Calculated properties

compound; symmetry; system; theory; modulus of elasticity in shear [GPa]; Young modulus [GPa]; measured
PbMgO3; R3c; -; DFT-r2SCAN; 73; 186; -
cubic CsPbCl3; Pm-3m; -; r2SCAN+rVV10; 11; 29; shear modulus = 5.67 GPa (cubic perovskite, single crystal, 323 K, isotropic Hill average from single-crystal elastic constants, ultrasonic pulse)
GdAu3; Pm-3m; -; DFT-r2SCAN; 15; 43; -
SrZnAl; P63/mmc; -; DFT-r2SCAN; 20; 51; -
HgCdTe2; I-42d; -; r2SCAN+rVV10; 13; 37; -
NbCoGe; P63mc; no spin; DFT-r2SCAN; 98; 248; -
NbBeSi; P4/nmm; -; DFT-PBE; 96; 242; -
LaCu4Zn; P-6m2; -; DFT-r2SCAN; 34.4; 92.7; -
CsSrBr3; Pnma; -; r2SCAN+rVV10; 7; 19; -
YB2C2; P4/mbm; -; DFT-r2SCAN; 131; 318; shear modulus = 87 GPa (polycrystal), Young's modulus = 207 GPa (polycrystal)
zinc-blende beryllium sulfide; -; -; DFT-r2SCAN; 70; 169; -
Cr4AlGeC2; P-6m2; -; DFT-r2SCAN; 89; 213; -
Tc2Si; I4/mmm; -; DFT-r2SCAN; 151; 387; -
Pb2Bi2Te5; P-3m1; -; r2SCAN+rVV10; 21; 53; -
RbI2Cl; P213; -; r2SCAN+rVV10; 4.1; 11; -
defect chalcopyrite CdGa2S4; I-4; -; DFT-r2SCAN; 23; 59; -
TlAl2F7; Cmcm; -; r2SCAN+rVV10; 39.4; 96.1; -
ReOs3; P63/mmc; -; DFT-PBE; 252.1; 624; -
Rb3LiBe4As4; P-3m1; -; r2SCAN+rVV10; 34; 81; -
Hf2MoGe2; P4/mbm; -; DFT-r2SCAN; 99; 250; -
BaMo3O3N2; P-4m2; -; DFT-r2SCAN; 140; 348; -
YGe2; I41/amd; -; DFT-r2SCAN; 22; 61; -
CsAg2TaTe4; P2; -; DFT-r2SCAN; 7; 18; -
Sc2RuB6; Pmma; -; DFT-PBE; 192; 447; -
CaNi2Zn3; P6/mmm; -; DFT-r2SCAN; 48; 123; -
VFeB3; Cmcm; -; DFT-r2SCAN; 222; 525; -
BaSiO3 (barium metasilicate); Pnma; -; r2SCAN+rVV10; 28; 72; -
fluorite uranium dioxide; -; -; r2SCAN+U; 87; 228; shear modulus = 83.1 GPa, Young's modulus = 193 GPa (ceramic, typical value)
UOsAl; Cmcm; -; DFT-r2SCAN; 61; 161; -
TlPO4 (thallium(III) phosphate); Cmcm; -; DFT-PBE; 31; 80; -
LiTaPd2; C2/m; spin-paired calculation; DFT-r2SCAN; 33; 86; -
Sc2B3C; Pmm2; -; r2SCAN+rVV10; 222; 497; -